Ga2PAs (space group Pmm2) by GFN1-xTB (tight binding) → mean atomic volume 23.2 Å^3/atom
4H-SiC (space group P63mc), started as P63mc by non-SCC DFTB (tight binding) → mean atomic volume 10.5 Å^3/atom [experiment: SiC (R3m): volume = 10.35 Å³/atom (diffraction)]
tetragonal RuCo₂NiSi₈ (space group P4/mmm, No. 123) by DFT-PBEsol → mean atomic volume 13.2 Å^3/atom
Sn2GeSi (space group R3m) by SevenNet-l3i5 (machine-learned potential) → mean atomic volume 28.1 Å^3/atom
rhombohedral NaLiClBr (space group R3m, No. 160), at 1 GPa by optB88-vdW → mean atomic volume 20.8 Å^3/atom
ZnTe (space group F-43m) by DFT-PBE → mean atomic volume 29.5 Å^3/atom [experiment: volume = 28.22 Å³/atom (diffraction)]
LuMn6Pb6 (space group P6/mmm) by DFT-PBE → mean atomic volume 20.7 Å^3/atom
rhombohedral Bi (space group R-3m, No. 166) by rSCAN → mean atomic volume 36.8 Å^3/atom [experiment: volume = 34.99 Å³/atom (4 K, diffraction)]